## vacancy-ordered double perovskite cesium tin(IV) chloride, +1% biaxial (001) strain at constant perpendicular cell length
HSE06@PBE results
theoretical energy gap: 4.05 eV
measured: unstrained Cs2SnCl6 (vacancy-ordered double perovskite, Fm-3m): band gap 3.9 eV

## half-Heusler yttrium platinum antimonide
DFT-PBEsol results
V/N: 23.2 Å3/atom
measured: volume 23.05 Å³/atom (diffraction)

## cadmoselite (cadmium selenide)
DFT-PBEsol results
minimum optical phonon frequency ω_min at the Γ point (imaginary modes negative): 29.81 1/cm
mean κ_lat (T = 300 K): 7.582 W/m·K
lattice contribution to the thermal conductivity normal to the c axis at 300 K: 7.298 W/m·K
c-axis κ_lat at 300 K: 8.150 W/m·K
average lattice thermal conductivity of the isotopically pure crystal at 300 K: 7.798 W/m·K
measured: thermal conductivity 0.09 W/(cm K) (wurtzite, 300 K), thermal conductivity 6.2 W/(m K) (hexagonal, point group 6mm, single crystal, in the basal plane, 293 K), thermal conductivity 6.9 W/(m K) (hexagonal, single crystal, along c)

## Al4As3N [P-43m]
PET-OMAD-S (machine-learned potential) results
polycrystalline longitudinal sound velocity: 6.237 km/s
polycrystalline shear wave velocity: 3.404 km/s
θD from the mean sound velocity: 423.7 K

## AlBAs2 [P-4m2], +2% biaxial strain in the (001) plane
GW (G₀W₀@PBE) results
theoretical smallest direct gap: 1.231 eV

## silver hexachloroplatinate (Ag2PtCl6) [Fm-3m]
DFT (r2SCAN) results
ρ: 5.011 g/cm3
mean nearest-neighbour distance: 2.531 Å
length of lattice vector a: 9.385 Å
mean distance between the silver site and the 12 closest atoms: 3.318 Å

## wurtzite aluminum nitride [P6_3mc], -2% isotropic strain within the (0001) plane
PET-OMat-S (machine-learned potential) results
strain energy Es: 12.72 meV per atom
mean in-plane stress σ∥ (positive = tensile): -9.868 GPa

## Al2Ru3Nb [P-3m1]
PET-OMAD-S (machine-learned potential) results
remark: without LO-TO splitting
ω_max(Γ): 320 1/cm

## Al3Ba3SiGe2H3 [R3]
DFT-PBEsol results
CBM effective mass: 0.24 m_e

## L10 CuAu [P4/mmm], external pressure of 6 GPa
DFT-PBEsol results
θD from the mean sound velocity: 233.8 K

## chalcopyrite NaPN2 [I-42d]
DFT-PBEsol results
G_Hill: 85.24 GPa
Young's modulus (Voigt–Reuss–Hill average): 211.0 GPa
second-order elastic constant C11: 290.8 GPa
second-order elastic constant C12: 41.45 GPa
second-order elastic constant C13: 99.77 GPa

## Al2Hf [I4/mmm], keeping the TiAl2 lattice
DFT-PBEsol results
mean nearest-neighbour distance: 2.763 Å
mean distance between the hafnium site and the 12 closest atoms: 2.851 Å

## magnesium cyanamide (MgCN2) [R-3m]
GW (G₀W₀@PBEsol) results
theoretical smallest direct gap: 6.594 eV

## zinc-blende cadmium sulphide, -2.4% isotropic strain within the (001) plane
DFT-PBE results
hole effective mass mh* harmonically averaged over directions: 0.285 m_e
strain energy Es: 4.804 meV per atom
mean in-plane stress σ∥ (positive = tensile): -1.203 GPa
measured: unstrained CdS (P63mc): hole mass 0.8 m_e (300 K)

## MoHfSi [P3m1]
DFT (r2SCAN) results
enthalpy of formation: -0.08 eV atom⁻¹

## half-Heusler PdScSb [F-43m]
PET-OMAD-S (machine-learned potential) results
V/N: 20.8 Å3/atom